{"formula": "ordered Hf0.5Ti0.5Si", "sg": "No. 5", "xc": "hybrid DFT (HSE06)", "theoretical energy gap [eV]": 0.0}
{"formula": "NaBa3Ru2O9 (sodium barium ruthenium oxide)", "sg": "No. 164", "case": "Ca-for-Ba substitution (site 1 of 2), substituted fraction x = 1/6", "xc": "HLE17", "average DOS within approximately ±0.4 eV of the Fermi level [states/eV per atom]": 0.719}
{"formula": "(311)-oriented simple cubic polonium surface", "case": "slab thickness = 11.9 Å", "lab value": "bulk Po (Pm-3m): band gap 0 eV (metallic, no gap)", "xc": "HSE12s", "theoretical energy gap [eV]": 0.0}
{"formula": "MgCoCuO3 (magnesium cobalt copper oxide)", "sg": "No. 31", "xc": "PET-OMat-S (machine-learned potential)", "compression modulus [GPa]": 60}
{"formula": "(010)-oriented ordered Si0.5Ge0.5 surface", "sg": "No. 8", "case": "7.9 Å film with H-terminated surfaces", "xc": "HSE06@PBE", "theoretical smallest direct gap [eV]": 1.825}
{"formula": "Rh-Ni-Al compound Rh2NiAl3", "sg": "No. 123", "xc": "DFT-PBEsol", "volume [A^3/atom]": 13}
{"formula": "Fe2Co5Si (iron cobalt silicide)", "sg": "No. 55", "case": "(100)-oriented surface, slab thickness = 9.6 Å", "xc": "DFT (r2SCAN)", "work function [eV]": 4.2}
{"formula": "stibnite-type bismuth sulfide", "lab value": "volume 25.35 Å³/atom (diffraction)", "xc": "r2SCAN+D3(BJ)", "volume [A^3/atom]": 25}